First-principles data

We ran HSE06@PBE on Zr3Si3N8 in P-6 ((0001) biaxial strain, ε = +1.6%) and found that its calculated bandgap energy is 3.3 eV.
When HfV3Si4 in Pmm2 (+2% biaxial strain in (100), no Poisson relaxation) is calculated with DFT (PBE), the calculated bandgap energy is 0.0 eV.
We ran DFT (PBE) on ordered Ta0.5Nb1.5CN in I4/mmm and found that its calculated bandgap energy is 0.0 eV.
We ran HSE06@PBE on ordered Mg0.5Zn0.5Te in P-4m2 ((001) biaxial strain, ε = +2%) and found that its calculated bandgap energy is 2.2 eV.
We ran DFT-LDA on InAl5N6 in P3m1 and found that its calculated bandgap energy is 1.7 eV.
We ran HSE06@PBE on ordered GeS0.125Se0.875 in Pm ((001) biaxial strain, ε = +1.5%) and found that its calculated bandgap energy is 1.4 eV.
When ordered Sn0.875Si0.125 in P3m1 ((10-10) biaxial strain, ε = -0.75%) is calculated with PBE0 (remark: doubtful: the step to a band edge, which was taken from another method's bands, may not hold here), the calculated bandgap energy is 0.5 eV.
We ran PBE0@PBE on ordered ZnS0.5Se0.5 in P3m1 and found that its calculated bandgap energy is 3.1 eV.
We ran GLLB-SC on Ba2SrSn3O9 in P4/mmm ((001) biaxial strain, ε = +3%) and found that its calculated bandgap energy is 2.5 eV.
We ran DFT (PBEsol) on TiNiSi2 in P4/mmm ((010) biaxial strain, ε = +1.5%) and found that its calculated bandgap energy is 0.0 eV.
We ran DFT (PBE) on cubic dimagnesium stannide (at 0.5 gigapascals) and found that its calculated bandgap energy is 0.0 eV. As measured, Mg2Sn (Fm-3m) at ambient pressure has a band gap of 0.33 eV (0 K, indirect).
When ordered Mg0.25Zn0.75O in Pm (at 8 gigapascals) is calculated with GW (G₀W₀@PBE), the calculated bandgap energy is 2.7 eV. Measurements on Mg0.25Zn0.75O (alloy, P63mc) find a band gap of 3.83 eV (film, optical absorption).
When a nanosheet of In5GaSe6 (+3% in-plane biaxial strain) is calculated with BLYP, the calculated bandgap energy is 1.2 eV.
When a nanosheet of WSSe is calculated with PBE0@PBE, the calculated bandgap energy is 2.9 eV.
We ran r2SCAN meta-GGA on TiMoCo3Al3 in R-3m and found that its calculated bandgap energy is 0.0 eV.
When cadmium(II) telluride in P6_3/mmc is calculated with HSE06 hybrid DFT, the calculated bandgap energy is 0.0 eV. When CdTe (F-43m) is measured, the band gap is 1.5 eV (bulk).
When NaCl-type barium monotelluride (under uniaxial strain of -1.5% in the [111] direction) is calculated with GW (G₀W₀@PBE), the calculated bandgap energy is 2.5 eV.
When NaAgO in F-43m is calculated with HSE06 hybrid DFT, the calculated bandgap energy is 0.2 eV.
When AlBN2 in P-4m2 ((100) biaxial strain, ε = -2%) is calculated with r2SCAN meta-GGA, the calculated bandgap energy is 3.4 eV.
We ran PBE0@PBE on Ba2PbAs2 in Cmc2_1 and found that its calculated bandgap energy is 1.1 eV.
When ordered In0.75Ga0.25As in R3m (under uniaxial strain of +1.2% in the [0001] direction) is calculated with DFT (PBE), the calculated bandgap energy is 0.0 eV. In the lab, unstrained In0.75Ga0.25As (alloy, F-43m) shows a band gap of 0.57 eV (12 K, band-to-band photoluminescence peak).
We ran HSE06@PBE on 6H-zinc(II) sulfide ((0001) biaxial strain, ε = -0.8%) and found that its calculated bandgap energy is 3.4 eV. In the lab, unstrained ZnS (6H, P63mc) shows a band gap of 3.84 eV.
We ran HSE06@PBE on PbCd2S3 in Cc (-3.6% axial strain along [010] at fixed cross-section) and found that its calculated bandgap energy is 2.5 eV.
We ran PBE0@PBE on CuAu-ordered GaAs0.5P0.5 ((001) biaxial strain, ε = -4.5%) and found that its calculated bandgap energy is 2.0 eV. Measurements on unstrained GaAs0.5P0.5 (alloy, F-43m) find a band gap of 2.0 eV (300 K).
We ran HSE06 hybrid DFT on YGaN2 in P3m1 ((0001) biaxial strain, ε = +1.2%) and found that its calculated bandgap energy is 1.9 eV.
We ran DFT (PBEsol) on AlNbO4 in P21/c (at 9 GPa) and found that its calculated bandgap energy is 1.6 eV.
We ran PBE+D3(BJ) on Sn3ReS6Se2 in P3m1 and found that its calculated bandgap energy is 0.0 eV.
When RbLaF4 in R-3m (+1.6% biaxial strain in (0001), no Poisson relaxation) is calculated with PBE0@PBE, the calculated bandgap energy is 9.6 eV.
When ZrTaCN in R3m ((0001) biaxial strain, ε = +4.5%) is calculated with r²SCAN+rVV10, the calculated bandgap energy is 0.0 eV.
When lead difluoride in Fm-3m is calculated with GW (G₀W₀@PBE), the calculated bandgap energy is 6.3 eV. In experiments on it, the band gap is 5.0 eV (cubic).
When Cd2AgBiO4 in Pmc2_1 is calculated with DFT (PBE), the calculated bandgap energy is 0.7 eV.
We ran vdW-DF-cx on Li3La in Fm-3m and found that its calculated bandgap energy is 0.0 eV.